{"compound": "C₂₀F₁₈", "space_group": "C2", "method": "rVV10", "calculated smallest direct gap [eV]": 3.174}
{"compound": "Cl₄H₂Si₂", "space_group": "P2₁/c", "method": "MS-PBEl", "remark": "doubtful", "electron effective mass [electron masses]": 2.02}
{"compound": "Ba₂Ga₃Pd", "space_group": "Fmmm", "method": "r2SCAN", "volume [Å³ per atom]": 28.1}
{"compound": "WPt4", "space_group": "I4/m", "system": "+2.4% biaxial strain in the (110) plane, other dimensions held", "method": "r2SCAN", "calculated band gap [eV]": 0.00}
{"compound": "InMn₄NiSe₈", "space_group": "F-43m", "method": "LDA", "magnetic moment [μB per atom]": 1.02}
{"compound": "GaNi₃", "space_group": "I4/mmm", "method": "LDA", "mean Fermi velocity [10⁵ m/s]": 1.858}
{"compound": "Nb₄Zn₃", "space_group": "P6/mmm", "method": "r2SCAN", "density [g/cm³]": 8.384, "mean distance to the nearest neighbour [Å]": 2.597, "lattice constant a [Å]": 5.076, "lattice constant c [Å]": 5.041, "mean distance from the Zn site to its 12 nearest neighbours [Å]": 2.774}
{"compound": "CNb₂Si", "space_group": "P6₃/mmc", "system": "(0001) in-plane biaxial strain of +2%, no out-of-plane cell relaxation", "method": "PBEsol", "density of states within about 0.2 eV of the Fermi level [states/eV per atom]": 0.369, "energy relative to the unstrained cell [meV/atom]": 14.83, "mean in-plane stress, positive in tension [GPa]": 8.435}
{"compound": "CRe₂Si₂Y₂", "space_group": "C2/m", "method": "r2SCAN", "mean distance from the Re site to its first shell of neighbours [Å]": 1.938}
{"compound": "FeWP2", "space_group": "P-6m2", "method": "HSE06", "remark": "doubtful: it includes the strain energy of another functional's geometry", "formation energy [eV per atom]": -0.09}
{"compound": "Pd2InTe", "space_group": "P-6m2", "method": "HSE06", "calculated band gap [eV]": 0.00}
{"compound": "AgAuSn", "space_group": "F-43m", "method": "vdW-DF3-opt1", "formation energy [eV per atom]": -0.06}
{"compound": "CsCdZn3As3", "space_group": "Pmm2", "method": "r2SCAN", "formation energy [eV per atom]": -0.37}
{"compound": "Rb2TiWN4", "space_group": "I-4", "method": "PBEsol0+SOC", "calculated band gap [eV]": 3.43}
{"compound": "MoTaW₅", "space_group": "Fmm2", "system": "(001) biaxial strain, ε = -4.5%", "method": "r2SCAN", "density of states within about 0.2 eV of the Fermi level [states/eV per atom]": 0.404, "energy relative to the unstrained cell [meV/atom]": 118.7, "mean in-plane stress, positive in tension [GPa]": -28.54}
{"compound": "AlB2-type VB2", "space_group": "P6/mmm", "method": "HSE06", "bulk modulus [GPa]": 314, "lab value": "bulk modulus 262 GPa (high-pressure X-ray diffraction)"}
{"compound": "GaHS", "space_group": "Amm2", "method": "HSE06+D3", "calculated smallest direct gap [eV]": 4.098}
{"compound": "C34H24Te2", "space_group": "C2/c", "method": "SCAN+rVV10", "volume [Å³ per atom]": 10.1}
{"compound": "Cd₃S₄Sn", "space_group": "Pm", "method": "mBJ", "hole mass (harmonic mean over directions) [m_e]": 1.064, "median energy of the optical transitions [eV]": 5.910}
{"compound": "RbS₄Sc₂Tl", "space_group": "P-6m2", "method": "HSE06", "calculated smallest direct gap [eV]": 3.235}
{"compound": "Ag2SiS3", "space_group": "P21/c", "method": "SevenNet-0 (machine-learned potential)", "volume [Å³ per atom]": 22.5}
{"compound": "γ-brass Cu₉In₄", "system": "pressure: 10 GPa", "method": "LDA", "density of states within about 0.4 eV of the Fermi level [states/eV per atom]": 0.176}
{"compound": "ordered Mg₀.₅Cd₀.₅Y₃Si₂", "space_group": "P4/mmm", "method": "r2SCAN", "formation energy [eV per atom]": -0.44}
{"compound": "ordered NaMg₀.₅Hg₀.₅F₃", "space_group": "R3", "system": "77% unlike-species pairs, R3 ordering", "method": "HSE06", "volume [Å³ per atom]": 13.5}